Calculated properties

## ordered AlP0.5As0.5 (space group R3m, no. 160), +1.5% equibiaxial strain in (0001)
GGA-PBEsol results
volume: 22.1 Å³ per atom

## Al2AsBi (space group R3m)
GGA-PBE results
volume: 28.1 Å³ per atom

## InGaSb2 (space group P3m1)
GGA-PBE results
volume: 33.2 Å³ per atom

## In3AlSb3As (space group R3m)
GGA-PBE results
volume: 33.0 Å³ per atom

## Ni4GeSi (space group R-3m)
GGA-PBEsol results
volume: 12.5 Å³ per atom

## MgS2 (space group R-3m, no. 166)
GGA-PBE results
volume: 21.0 Å³ per atom

## Al2O3 (space group R3m), +1.2% uniaxial strain along [0001]
rigid-ion Morse (force field) results
volume: 8.8 Å³ per atom
experiment: unstrained Al2O3 (R-3c): volume = 8.53 Å³/atom (diffraction)

## ZrBaO3 (space group P4mm, no. 99), at 8 GPa
GGA-PBEsol results
volume: 14.1 Å³ per atom
experiment: ZrBaO3 (Pm-3m) at ambient pressure: volume = 14.73 Å³/atom (diffraction)